Calculated properties

Calculations on CoAl2O4 [Fd-3m] with r2SCAN+rVV10 yield a calculated maximum bandgap in the neighbourhood of the Fermi energy of 2.266 eV and a calculated E_LUMO − E_HOMO of 2.266 eV. In experiments on CoAl2O4 (Fd-3m), the band gap is 3.9 eV (powder, nanostructure, diffuse reflectance). Calculations on neutral Vac_Zn (site 1 of 2) in monoclinic InZn2Sc3O8 [No. 8] (28-atom host supercell) with DFT-PBE yield a calculated maximum bandgap in the neighbourhood of the Fermi energy of 2.514 eV and a calculated E_LUMO − E_HOMO of 0.038 eV. Calculations on a sheet of Sn2HfS5Se with DFT-HSE06 yield a calculated maximum bandgap in the neighbourhood of the Fermi energy of 1.426 eV and a calculated E_LUMO − E_HOMO of 1.426 eV. With TPSS, we obtain for rhombohedral ordered Ga0.5Al0.5Sb [No. 160] a calculated maximum bandgap in the neighbourhood of the Fermi energy of 0.264 eV and a calculated E_LUMO − E_HOMO of 0.264 eV. With PBE0@PBE, we obtain for MgZnSe2 [P3m1] a calculated maximum bandgap in the neighbourhood of the Fermi energy of 3.466 eV and a calculated E_LUMO − E_HOMO of 3.466 eV. With DFT-PBE, we obtain for neutral Pt_Se (site 1 of 5) in a sheet of ordered PtS0.25Se1.75 (24-atom host supercell) a calculated maximum bandgap in the neighbourhood of the Fermi energy of 1.238 eV and a calculated E_LUMO − E_HOMO of 1.238 eV. With r2SCANh, we obtain for P substituting for N (next to 3 Al and 1 Sc) in ScAlN2 [P3m1] (1 in 18) a calculated maximum bandgap in the neighbourhood of the Fermi energy of 3.675 eV and a calculated E_LUMO − E_HOMO of 3.675 eV. With DFT-PBEsol, we obtain for N substituting for O (site 1 of 3) in GeSi3O8 [C2/m] (4.17% N) a calculated maximum bandgap in the neighbourhood of the Fermi energy of 3.051 eV and a calculated E_LUMO − E_HOMO of 0.632 eV. With DFT-HSE06, we obtain for monoclinic ordered In0.5Ga0.25Al0.25N [No. 6] a calculated maximum bandgap in the neighbourhood of the Fermi energy of 1.882 eV and a calculated E_LUMO − E_HOMO of 1.882 eV. Calculations on a neutral Al-on-In antisite in InGa2AlO6 [R3] (40-atom cell) with DFT-r2SCAN yield a calculated maximum bandgap in the neighbourhood of the Fermi energy of 3.393 eV and a calculated E_LUMO − E_HOMO of 3.393 eV. Calculations on orthorhombic Ti2PbBaO6 [No. 25] with revTPSS yield a calculated maximum bandgap in the neighbourhood of the Fermi energy of 2.085 eV and a calculated E_LUMO − E_HOMO of 2.085 eV. Calculations on neutral S_Se (site 3 of 4) in trigonal ordered W0.75Mo0.25SSe [No. 156] (36-atom host supercell) with HSE06@PBE yield a calculated maximum bandgap in the neighbourhood of the Fermi energy of 1.193 eV and a calculated E_LUMO − E_HOMO of 1.193 eV. With PBE0@PBE, we obtain for trigonal MgBaLi2AsPO8 [No. 143] a calculated maximum bandgap in the neighbourhood of the Fermi energy of 7.118 eV and a calculated E_LUMO − E_HOMO of 7.118 eV. Calculations on trigonal ordered Mg0.5Cd0.25Zn0.25O [No. 156] with DFT-PBEsol yield a calculated maximum bandgap in the neighbourhood of the Fermi energy of 0.946 eV and a calculated E_LUMO − E_HOMO of 0.946 eV. Calculations on rutile-type MnF2 with DFT-HSE06 yield a calculated maximum bandgap in the neighbourhood of the Fermi energy of 4.888 eV, a calculated E_LUMO − E_HOMO of 4.888 eV and a largest atomic spin magnetic moment of 4.632 μ_B. Experimentally, it has a band gap of 9.0 eV (rutile) and an ordered moment of 5 μB (rutile, for Mn). With PBE0, we obtain for Ga_Al (site 2 of 2) in monoclinic SnAl2Zn3O8 [No. 8] (sublattice concentration 1/4) a calculated maximum bandgap in the neighbourhood of the Fermi energy of 4.157 eV and a calculated E_LUMO − E_HOMO of 4.157 eV.